{"compound": "PtSbSe", "space_group": "Pmn21, no. 31", "method": "PET-OMAD-S (machine-learned potential)", "elastic Debye temperature θD [K]": 186.8}
{"compound": "Nb2PtNi3", "space_group": "Pmm2", "method": "OFR2", "remark": "doubtful: it includes the strain energy of another functional's geometry", "ΔEf [eV/atom]": -0.37}
{"compound": "GaAl6P4As3", "space_group": "R3m, no. 160", "method": "LAK", "calculated lowest direct bandgap [eV]": 2.439}
{"compound": "CSi4", "space_group": "Imm2, no. 44", "method": "DFT-r2SCAN", "remark": "doubtful: the k-mesh, or the interpolation on it, may be too coarse", "N(E) within ~0.2 eV of EF [states/eV per atom]": 0.041}
{"compound": "Sn2Te", "space_group": "Cmcm, no. 63", "method": "DFT-PBEsol", "N(E) within ~0.2 eV of EF [states/eV per atom]": 0.441}
{"compound": "cristobalite-type germanium(IV) oxide", "space_group": "P41212, no. 92", "system": "+0.8% (100) biaxial strain", "method": "DFT-r2SCAN", "directionally averaged hole effective mass (harmonic mean) [m_e]": 2.701, "elastic strain energy [meV per atom]": 0.008, "mean in-plane stress σ∥ (positive = tensile) [GPa]": 0.407}
{"compound": "Mg6OsS6O2", "space_group": "I4/mmm, no. 139", "method": "DFT-HSE06", "remark": "doubtful: differences from other cells or methods may come from unequal k-meshes, smearings or other settings", "highest spin magnetic moment among all atomic sites [μ_B]": 1.167}
{"compound": "Ti2TaS6", "space_group": "C2/m, no. 12", "method": "DFT-HSE06", "N(E) within ~0.2 eV of EF [states/eV per atom]": 0.287}
{"compound": "Sc2FeAlC", "space_group": "P4/mmm, no. 123", "method": "DFT-HSE06", "incompressibility [GPa]": 139}
{"compound": "Au4Ag4Sn", "space_group": "I4/mmm", "method": "OFR2", "N(E) within ~0.2 eV of EF [states/eV per atom]": 0.276}
{"compound": "Fe4Pd3Ni", "space_group": "I4/mmm, no. 139", "method": "vdW-DF-cx", "N(E) within ~0.2 eV of EF [states/eV per atom]": 0.638, "spin polarisation near the Fermi level [%]": -55.40, "highest spin magnetic moment among all atomic sites [μ_B]": 2.795}
{"compound": "CdMg3Te4", "space_group": "Pmm2, no. 25", "method": "HSE03", "calculated energy band gap [eV]": 2.53, "experiment": "CdMg3Te4 (alloy, F-43m): band gap 2.8 eV (film)"}